DFT results

LuTaO4 in P-4m2 by PET-OMat-S (machine-learned potential) (remark: without LO-TO splitting) => highest Γ-point phonon frequency 658 cm^-1
cinnabar-type CdTe by DFT-PBE => average volume per atom 32.3 Å³/atom; vs experimental value: CdTe (F-43m): volume = 34.01 Å³/atom (diffraction)
Nb3V3Sn2 in R32, +1.6% biaxial strain in the (0001) plane by RPBE => N(E) within ~0.2 eV of EF 1.236 states/eV per atom
Ag2CuIn in I-4m2 by AM05 => N(E) within ~0.2 eV of EF 0.274 states/eV per atom, Fermi velocity averaged over the Fermi surface 13.13 10⁵ m/s
ordered Cs0.5Li0.5Cl0.5I0.5 in R3m by DFT (LDA) => harmonic mean of the directional hole effective masses 0.892 m_0
SrAg2As2 in P4/nmm, on the lattice of SrPt2As2 by DFT-PBEsol => ⟨dNN⟩ 2.654 Å, mean radius of the first coordination shell around the silver site 2.545 Å
ordered ZnS0.5Se0.25Te0.25 in P3m1, P3m1 order with 40% unlike pairs by HSE06@PBE => calculated E_gap 1.12 eV
BiScN2 in C2/m by PET-MAD-S 1.6+D3(BJ) (machine-learned potential) => E_form -0.69 eV atom⁻¹
NbOI2 in C2, -1% uniaxial strain along [001] by DFT (LDA) (remark: doubtful) => E_strain 0.773 meV atom⁻¹, uniaxial tensile stress (negative in compression) -0.972 GPa
Ga4PNSb2 in I-4 by DFT (r2SCAN) (remark: doubtful: it includes the strain energy of another functional's geometry) => E_form -0.21 eV atom⁻¹
ScBN2 in P3m1 by rev-vdW-DF2 => calculated E_gap 2.03 eV
ordered TiTa0.5Nb1.5N3 in Cm, +1.2% biaxial strain in the (100) plane by DFT-PBE => E_strain 6.255 meV atom⁻¹, average in-plane normal stress (+ tensile, − compressive) 7.803 GPa
BaSnZr2O6 in I-42m by DFT-PBEsol => calculated Eg^dir 2.643 eV
alpha-quartz SiO2, +1.6% biaxial strain in the (0001) plane, other dimensions held by DFT-PBE => wavenumber of the lowest-lying optical phonon at the Brillouin zone centre (negative if imaginary) 98.95 cm^-1, mean clamped-ion dielectric constant 2.380; vs experimental value: unstrained SiO2 (α-quartz, P3121): electronic permittivity = 2.4
LiHgAs3O6 in R3 by MACE-MPA-0 (machine-learned potential) => E_form -1.21 eV atom⁻¹
MgCuO2 in R-3m by DFT-PBE => average volume per atom 9.7 Å³/atom